- Hg4S2SeTe in P3m1: DFT-PBEsol calculated density 7.786 g/cm3, lattice constant a 4.317 Å, ⟨d⟩ from the Hg site to its 4 NNs 2.653 Å
- orthorhombic WTiC (tungsten titanium carbide) in Pna21, +1.5% biaxial strain in the (001) plane: MACE-MPA-0 (machine-learned potential) cell volume per atom 12.9 A^3/atom
- wurtzite InN: AM05 (remark: doubtful) elastic modulus C44 48.35 GPa, ν (Hill average) 0.319, estimated Vickers hardness (empirical correlation) 8.241 GPa, v_L (polycrystal) 5.458 km/s, transverse elastic wave velocity in the polycrystal 2.814 km/s, θ_D^el 376.1 K; vs expt.: Vickers hardness = 11.2 GPa, Debye temperature = 660 K (wurtzite, calorimetric, calorimetry); InN (P63mc): C44 = 55 GPa (film, grazing-incidence inelastic x-ray scattering)
- orthorhombic SiC in Pnnm: SevenNet-l3i5 (machine-learned potential) cell volume per atom 11.0 A^3/atom; vs expt.: SiC (24-layer polytype, R3m): volume = 10.37 Å³/atom (diffraction)
- NbWTi2O8 in Pm: DFT (r2SCAN) density of states within about 0.4 eV of the Fermi energy 0.410 states/eV per atom
- AsGaB2N4 in Pm: DFT-PBEsol density of states within about 0.2 eV of the Fermi energy 0.032 states/eV per atom
- tetragonal AgI in P4/nmm: GFN1-xTB (tight binding) (remark: doubtful: it relaxed to a cell whose proportions differ from the given one's by over 8%) cell volume per atom 31.4 A^3/atom; vs expt.: AgI (P6mm): volume = 34.45 Å³/atom (diffraction)
- rhombohedral BiSbSe2Te in R3m: MACE-MPA-0+D3(BJ) (machine-learned potential) cell volume per atom 29.1 A^3/atom